When CsRb2Bi (F-43m) is calculated with r²SCAN+rVV10, the volume per atom is 46.5 A^3/atom. We ran r2SCAN on Na2MoO4 (I-42d) and found that its volume per atom is 16.7 A^3/atom. Measurements on Na2MoO4 (Fd-3m) find a volume of 13.50 Å³/atom (298 K, diffraction). When orthorhombic BaGeOTeSe (P2_12_12_1, no. 19) is calculated with HSE06+D3, the volume per atom is 26.1 A^3/atom. We ran r²SCAN+rVV10 on monoclinic TiPO3F3 (P2_1/c, no. 14) and found that its volume per atom is 13.2 A^3/atom. When rhombohedral MgGa2O(BO3)2 (R32, no. 155) is calculated with r2SCAN, the volume per atom is 12.4 A^3/atom. When half-Heusler SmNiBi is calculated with PBEsol, the volume per atom is 22.5 A^3/atom. When triclinic Mg3Fe3Ti2O12 (P1, no. 1) is calculated with r2SCAN, the volume per atom is 10.1 A^3/atom. We ran r2SCAN on cubic BaYFe4O7 and found that its volume per atom is 13.9 A^3/atom. We ran r2SCAN on LaVRu4Ge3 (I4mm) and found that its volume per atom is 16.3 A^3/atom. We ran r2SCAN on tetragonal Mg3Ti4V2N9 (I4_1/a, no. 88) and found that its volume per atom is 9.5 A^3/atom. We ran PBE on trigonal NaCr2F6 (P-31c, no. 163) and found that its volume per atom is 12.3 A^3/atom. When orthorhombic Zr2MnIrSi2 (Pmc2_1, no. 26) is calculated with r2SCAN, the volume per atom is 16.1 A^3/atom. When orthorhombic KBr3 (Pnma, no. 62) is calculated with PBE, the volume per atom is 36.1 A^3/atom. We ran r2SCAN on trigonal KCu3O2 (P-3m1, no. 164) and found that its volume per atom is 18.2 A^3/atom. We ran r2SCAN on tetragonal RbPd2As2 (I4/mmm, no. 139) and found that its volume per atom is 24.2 A^3/atom. We ran r2SCAN on orthorhombic Rb2TcOF4 (Cmcm, no. 63) and found that its volume per atom is 19.1 A^3/atom. When tetragonal NaCdAuO2 (I4mm, no. 107) is calculated with r²SCAN+rVV10, the volume per atom is 14.0 A^3/atom. We ran r2SCAN on hexagonal Mn2NiBe3 (P6_3/mmc, no. 194) and found that its volume per atom is 10.0 A^3/atom. We ran r2SCAN on orthorhombic KBF4 and found that its volume per atom is 13.4 A^3/atom. Measurements on it find a volume of 13.97 Å³/atom (diffraction). When CsYSe2 (P63/mmc) is calculated with PBE, the volume per atom is 32.9 A^3/atom. When monoclinic CsMnO(TeO3) (C2/m, no. 12) is calculated with PBE+U, the volume per atom is 19.7 A^3/atom. When rhombohedral NaPbF3 (R3c, no. 161) is calculated with r²SCAN+rVV10, the volume per atom is 15.3 A^3/atom. When Mn2VBr6 (Pnnm) is calculated with r²SCAN+U+rVV10, the volume per atom is 25.9 A^3/atom. We ran r2SCAN on Ta2CN (P63/mmc) and found that its volume per atom is 10.9 A^3/atom.